First-principles data

According to DFT-PBEsol, GeHfO10W2 (Pmm2, #25) (-3% (001) biaxial strain) has a cell volume per atom of 12 Å³/atom.
According to DFT-PBE, cubic cesium lead iodide has a cell length a of 6.398 angstrom, a mass density of 4.569 g/cc, an average distance from each atom to its closest neighbor of 3.464 angstrom, a shortest center-to-vertex distance in the I coordination polyhedron of 3.199 angstrom and a longest I–neighbour distance in the first coordination sphere of 3.199 angstrom. Experimentally, it has a = 6.289 Å (cubic perovskite).
According to PET-OMat-S (machine-learned potential), AlRu2Ta (P4/mmm, #123) (under +5.4% shear between [100] and [001]) (remark: without LO-TO splitting) has a highest optical phonon frequency at Γ of 358 cm^-1.
According to DFT (LDA), ordered Sn1.5Si1.5C (P3m1, #156) has a formation enthalpy of 0.3 eV/atom.
At the GFN1-xTB (tight binding) level, B4N3P (Pmm2, #25) (+3.6% strain applied along the [010] axis) shows a theoretical electronic band gap of 2.5 eV.
At the DFT (LDA) level, AsBrCd2 (R3m, #160) shows a mass density of 5.424 g/cc, an average distance from each atom to its closest neighbor of 2.596 angstrom, a cell length a of 4.392 angstrom, a cell parameter along the c axis of 20.87 angstrom and an average first-shell bond length around the Cd site of 2.533 angstrom.
According to r2SCAN+rVV10, a 2D form of SeTaTe (uniaxially strained in-plane by +2.4%, normal to a shortest lattice vector) has a work function φ of 5.2 eV.
At the r2SCAN+rVV10 level, WReS2Se2 (P-6m2) shows a net magnetic moment μ of 0.1 μ_B/atom.
According to DFT-PBE, NaInW2O8 (sodium indium tungstate) (I-4, #82) has a cell volume per atom of 12 Å³/atom. Measurements on NaInW2O8 (P2/c) find a volume of 12.27 Å³/atom (diffraction).
According to DFT-PBEsol, Fe7Ru (Im-3m, #229) has a cell volume per atom of 11 Å³/atom.
At the GFN1-xTB (tight binding) level, Ge2Si (C2/m, #12) (-0.5% (001) biaxial strain) shows an E_strained − E_unstrained of 0.479 meV/atom and an avg. in-plane stress (+ = tension) of -0.652 GPa.
At the DFT-r2SCAN level, AlB3N4 (Imm2, #44) shows a theoretical smallest valence-to-conduction band gap at the same k-point of 3.289 eV.
At the r2SCAN+SOC level, CaGaLi (P-6m2, #187) (fixed LiCaSn cell) (remark: doubtful) shows an electronic DOS in a window of about ±0.2 eV centered on the Fermi energy of 0.740 states/eV per atom.
At the DFT-PBE level, Bi2NaSb2Sc (Amm2, #38) (remark: doubtful) shows a total DOS at the Fermi energy of 0.511 states/eV per atom.
At the DFT-PBEsol level, FeGeMn (P6_3/mmc, #194) (+1% biaxial strain in (0001), no Poisson relaxation) shows an average distance from each atom to its closest neighbor of 2.397 angstrom, a shortest center-to-vertex distance in the Fe coordination polyhedron of 2.357 angstrom and a longest Fe–neighbour distance in the first coordination sphere of 2.663 angstrom.
According to rVV10, Ge3S2Se2Sn (Pm, #6) (+1.6% (001) biaxial strain) has a cell volume per atom of 25 Å³/atom.